Simulation summary

Compound, Symmetry, System, Theory, Remark, Result, measured
alpha-V2Cu3O8, P-1, -, HSE06, -, theoretical largest energy gap near the Fermi level 2.916 eV; theoretical energy of the lowest unoccupied state relative to the highest occupied state 2.916 eV; highest spin magnetic moment among all atomic sites 0.761 μ_B, "band gap = 2.18 eV (powder, diffuse reflectance)"
In5GaTeSe5, Cm, "sheet, 1 layer", HSE06+D3, doubtful, E_vac − E_VBM 6.21 eV, -
trigonal Mg3Y2Au4 intermetallic, P-3m1, "(10-10) surface plane, 8.2 Å film", r²SCAN, "doubtful: the cells may differ in a second way, such as a distortion that only some of them made, so their differences needn't come from the stated change", E_vac − E_F 3.42 eV, -
gallium selenide (GaSe), -, "S_Se defect in a sheet, 1 in 18", r²SCAN, -, lattice parameter along the a axis 3.759 angstrom; thickness d from the bottommost to the topmost atom 4.798 angstrom; average bond length at the dopant site (3 nearest neighbors) 2.354 angstrom; per-atom area change ΔA/A_0 -0.531 %, -
hexagonal potassium copper telluride (KCuTe), P63/mmc, "Pb_Cu defect, 1 in 8", HSE06, doubtful, cell spin magnetic moment 0.500 μ_B; highest spin magnetic moment among all atomic sites 0.133 μ_B, -
Ge4SSe3, P21, "I substituting for Se (site 1 of 3), 1 in 12", optB88-vdW, doubtful: it includes the strain energy of another functional's geometry, substitutional energy 0.71 eV, -
tetragonal yttrium zirconium antimonide (Y2ZrSb3), I4/mmm, -, r2SCAN+SOC, doubtful: it includes the strain energy of another functional's geometry, ΔH_f -1.15 eV/atom, -
CaNi4Sn6, I-42m, "(001) surface, 9.4 Å film", r²SCAN, -, D(E) averaged from about 0.2 eV below to about 0.2 eV above E_F 0.464 states/eV per atom, -
tetragonal yttrium platinum gallium germanide (YPt2GaGe), P4/nmm, "(100) surface plane, 8.3 Å film", r²SCAN, -, surface energy per unit area 1.26 J/m², -
orthorhombic SnCd3S2TeSe, Pmm2, -, vdW-DF-C09, -, D(E) averaged from about 0.4 eV below to about 0.4 eV above E_F 0.150 states/eV per atom, -
monoclinic AsSe2, C2/m, "2D sheet, 5 layers", r2SCAN+D3(BJ), -, m_e* 0.21 m0, -
tetragonal hafnium platinum silicide (HfPt2Si2), I4/mmm, "Vac_Si^{0} defect, 25-atom cell", TPSS, -, D(E) averaged from about 0.4 eV below to about 0.4 eV above E_F 0.498 states/eV per atom, -
orthorhombic molybdenum cobalt silicide (Mo2Co3Si4), Imm2, -, PBEsol+DMFT, -, maximum dynamically screened moment of a d shell in the paramagnetic state 0.167 μ_B; instantaneous d-shell moment (maximum over sites) 1.765 μ_B; QP mass enhancement 1.182, -
cubic TiNiCuZn intermetallic, F-43m, -, HSE06, -, D(E) averaged from about 0.4 eV below to about 0.4 eV above E_F 0.565 states/eV per atom, -
D0c AlPt3, -, "Ta_Al defect, 1 in 8", PBEsol, -, D(E) averaged from about 0.4 eV below to about 0.4 eV above E_F 0.520 states/eV per atom, -
1T-TiSSe, -, "2D sheet, 2 layers", LDA, -, theoretical band gap 0.00 eV, -